DFT results

Formula  Space group  System  Theory  Remark  Result  experiment
calcium ferrite-type CaAl2O4  Pnma  -  DFT-r2SCAN  -  hole self-trapping energy 0.73 eV; depth of the self-trapped hole's level 2.06 eV  -
orthorhombic Ba$_{2}$InSb$_{2}$F  #19  -  DFT-HSE06  -  computed band gap 1.55 eV  -
Cr2O2(TeO3)  P-1  neutral Te vacancy  DFT-r2SCAN  -  change of the net moment by a vacancy 0.02 μB  -
tetragonal HfTiSb(001)  #139  slab: large  DFT-r2SCAN  -  adsorption energy of H by r2SCAN -0.18 eV; adsorption energy of N by r2SCAN -0.82 eV; adsorption energy of H less that of N by r2SCAN 0.64 eV  -
rhombohedral LaAuO$_{2}$(01$\bar{1}$2)  #166  -  DFT-r2SCAN  -  surface energy 0.57 J/m2  -
orthorhombic BaSiN$_{2}$(010)  #64  -  RPBE  -  adsorption energy of CO by RPBE -0.45 eV; adsorption energy of H2O by RPBE -0.60 eV; adsorption energy of CO less that of H2O by RPBE 0.15 eV  -
PbCdTeO6  P312  -  DFT-r2SCAN  -  density 7.44 g/cm³; energy above competing phases 29 meV/atom; cohesive energy 3.68 eV/atom  -
orthorhombic ZnBeSe$_{2}$  #31  -  the study of doping limits (r2SCAN, against HSE06's band edges)  -  n-type doping limit below the conduction-band bottom 0.83 eV  -
cubic LaY$_{7}$N$_{8}$(311)  #225  -  DFT-r2SCAN  -  surface energy 1.78 J/m2  -
CsCu3Ge4Si3S12  P-43n  -  r2SCAN+rVV10  -  density 3.72 g/cm³; energy above competing phases -21 meV/atom; cohesive energy 4.16 eV/atom  -
tetragonal B$_{9}$C$_{3}$N$_{8}$  #115  -  DFT-r2SCAN  -  density 3.43 g/cm³; energy above competing phases 112 meV/atom; cohesive energy 6.84 eV/atom; states at Fermi level 0.03 per eV per atom  -
orthorhombic HfPd(111)  #63  -  DFT-r2SCAN  -  work function 4.09 eV  -
Co1 Cr1 Mg1 O4  Imma, orthorhombic  -  DFT-r2SCAN  -  volume 9.9 Å³/atom  -
orthorhombic TaNiBe  #74  -  DFT-r2SCAN  -  net magnetic moment 0.27 μB/atom  -
orthorhombic SrLu$_{2}$O$_{4}$  #62  -  PBEsol ΔSCF, scaled to measurement  -  estimated energy of Ce³⁺'s lowest 4f-5d absorption 2.65 eV  -
rhombohedral Mg$_{3}$Ta$_{3}$N$_{7}$  #146  -  DFT-HSE06  -  net magnetic moment 0.00 μB/atom  -
Cu4Pd12S7  I-43m  -  DFT-r2SCAN  -  volume 15.2 Å³/atom  -
cubic BaIr$_{4}$Sb$_{12}$  #204  -  DFT-r2SCAN  -  formation energy -0.45 eV/atom  -
tetragonal In$_{4}$GeTe$_{4}$  #82  -  r2SCAN+rVV10  -  elongation of the equilibrium shape 1.22; flatness of the equilibrium shape 1; share of the equilibrium shape on its main form of face 37 %; mean surface energy of the equilibrium shape 0.50 J/m²; formation energy of a 5 nm particle -0.231 eV per atom; sphericity of the equilibrium shape 0.93  -
tetragonal Pd$_{2}$HgAl  #123  -  DFT-r2SCAN  -  shear modulus 35 GPa; Young's modulus 96 GPa  -
rhombohedral Ba$_{3}$Mo$_{2}$O$_{9}$  #167  -  r2SCAN+U  -  net magnetic moment 0.00 μB/atom  -
orthorhombic La$_{5}$B$_{4}$N$_{9}$  #57  -  DFT-HSE06  -  computed band gap 2.20 eV  -
rhombohedral ZnPdF$_{6}$  #148  -  r2SCAN+rVV10  -  formation energy -1.93 eV/atom  -
Cd29In2Se24S8  P-42m  -  r2SCAN+rVV10  -  shear modulus 14 GPa; Young's modulus 39 GPa  -
hexagonal YNi$_{4}$Ge(10$\bar{1}$0)  #180  -  DFT-r2SCAN  -  adsorption energy of whole NH3 in r2SCAN -0.98 eV  -
Rh2GaAs  Pmn21  -  r2SCAN+rVV10  -  shear modulus 69 GPa; Young's modulus 183 GPa  -
Y2Pt4GaPb  P-3m1  -  DFT-PBEsol  -  shear modulus 37 GPa; Young's modulus 102 GPa  -
LiGaO2  I-42d  -  DFT-HSE06  -  computed least direct gap 5.08 eV; density 4.19 g/cm³; energy above competing phases 18 meV/atom  LiGaO2 (Pna21): optical gap 5.6 eV (at an unstated temperature, on a sample made by ion exchange); LiGaO2 (orthorhombic, Pna21): density 4.17 g/cm³ (single crystal)
monoclinic Sr$_{9}$Y$_{2}$Bi$_{2}$Se$_{9}$  #12  -  DFT-HSE06  -  computed band gap 1.56 eV  -
Ca3Mg3Te2O12  P1  -  a hybrid's calculation of manganese's light (HSE06 ΔSCF on r2SCAN+U's structure, scaled to measurement)  -  energy of Mn²⁺'s emission 2.09 eV  -
rhombohedral MnGa$_{15}$As$_{15}$Te(10$\bar{1}$1)  #160  -  DFT-r2SCAN  may be polar  surface energy 0.73 J/m2  -
tetragonal Al$_{2}$Ge$_{2}$TeO$_{10}$(101)  #136  -  HSE06, as a correction to r2SCAN+rVV10  about 1.0 eV more on a face of like energy  ionisation energy by HSE06 8.76 eV; electron affinity by HSE06 at the most stable face 5.01 eV  -